First-principles data

| formula | space group | case | method | remark | result | experimental value |
|---|---|---|---|---|---|---|
| LuRu<sub>3</sub>B | No. 221 | - | HSE06 | - | bulk modulus 221 GPa | - |
| CsK<sub>2</sub>BiF<sub>6</sub> | No. 146 | - | r²SCAN | without LO-TO splitting | top optical phonon 423 cm⁻¹ | - |
| PdCu | C2/m | - | r²SCAN | - | volume 13.3 Å³ per atom | PdCu (Pm-3m): volume 13.34 Å³/atom (diffraction) |
| Ba<sub>2</sub>SrCl<sub>6</sub> | No. 189 | - | HSE06 | - | computed smallest direct gap 5.620 eV | - |
| Ti<sub>5</sub>NbAl<sub>2</sub>C<sub>4</sub> | No. 156 | - | SevenNet-l3i5 (machine-learned potential) | - | lowest optical phonon at the zone centre (negative if imaginary) 52.46 cm⁻¹ | - |
| Pt<sub>5</sub>Ga | No. 12 | - | r²SCAN | - | energy of formation -0.27 eV per atom | - |
| Sn13C | I-4m2 | - | LDA | - | energy of formation 0.29 eV per atom | - |
| K2NiF4-type Ca<sub>2</sub>SiO<sub>4</sub> | No. 139 | (100) biaxial strain, ε = +1% | PET-OMat-S (machine-learned potential) | - | energy relative to the unstrained cell 2.009 meV/atom; mean in-plane stress, positive in tension 2.936 GPa | - |
| MgSO<sub>4</sub> | No. 82 | - | HSE06 | - | computed band gap 7.44 eV | - |
| Ta<sub>2</sub>S<sub>5</sub> | No. 15 | - | PBEsol | - | transverse speed of sound in a polycrystal 2.334 km/s; elastic Debye temperature 280.8 K | - |
| MgLuZn | P-62m | - | r²SCAN | - | volume 21.3 Å³ per atom | - |
| AlGeTe | No. 166 | - | rev-vdW-DF2 | - | lowest optical phonon at the zone centre (negative if imaginary) 42.80 cm⁻¹ | - |
| ScRhAu<sub>2</sub> | No. 139 | - | HSE06 | - | density of states within about 0.2 eV of the Fermi level 0.246 states/eV per atom; mean Fermi velocity 5.655 10⁵ m/s | - |
| Ca4BiSeSI | I-4m2 | - | WC | - | mean electron mass 0.30 electron masses | - |
| hexagonal WSi<sub>2</sub> | No. 180 | -1% uniaxial deformation along [1-100] | PBEsol | - | lowest optical phonon at the zone centre (negative if imaginary) 155.0 cm⁻¹ | - |
| Cu2InGaTe4 | I-4 | - | rVV10 | doubtful: it includes the strain energy of another functional's geometry | energy of formation -0.22 eV per atom | - |
| ZrTa<sub>2</sub>W<sub>3</sub> | No. 123 | - | HSE06 | - | computed band gap 0.00 eV | - |
| Mg<sub>4</sub>IrCu | No. 97 | - | vdW-DF-cx | - | energy of formation -0.23 eV per atom | - |
| Ga<sub>3</sub>AlPAs<sub>3</sub> | No. 156 | - | HSE06 | - | lowest optical phonon at the zone centre (negative if imaginary) 53.12 cm⁻¹ | - |
| CaPbCdO<sub>2</sub>Cl<sub>2</sub> | No. 8 | - | HSE06 | doubtful | hole mass (harmonic mean over directions) 1.038 m_e | - |
| LaNi<sub>3</sub>Cu<sub>2</sub> | No. 191 | (0001) biaxial strain, ε = +1.2% | r²SCAN+SOC | - | volume 14.7 Å³ per atom | - |
| Ba<sub>2</sub>ScZrO<sub>6</sub> | No. 225 | - | r²SCAN | - | density of states within about 0.2 eV of the Fermi level 0.704 states/eV per atom; shear modulus (Hill average) 80.04 GPa; Young's modulus (Hill average) 202.2 GPa; elastic constant C11 272.3 GPa; elastic constant C12 76.92 GPa; elastic constant C44 70.04 GPa | - |
| Mg2PN3 | Cmc21 | -1% biaxial strain in the (100) plane | HSE06 | - | computed band gap 5.19 eV | unstrained Mg2PN3 (Cmc21): band gap 5.3 eV (powder, N K-edge X-ray emission and absorption spectroscopy) |
| rhombohedral KNbO3 | R3m | - | PBEsol | - | lowest optical phonon at the zone centre (negative if imaginary) 179.4 cm⁻¹; mean lattice thermal conductivity at 300 K 8.878 W/(m K); lattice thermal conductivity across the c axis at 300 K 9.223 W/(m K); lattice thermal conductivity along the c axis at 300 K 8.186 W/(m K); mean lattice thermal conductivity at 300 K with a single isotope of each element 8.934 W/(m K) | KNbO3 (orthorhombic, Amm2): thermal conductivity 4 W/(m K) |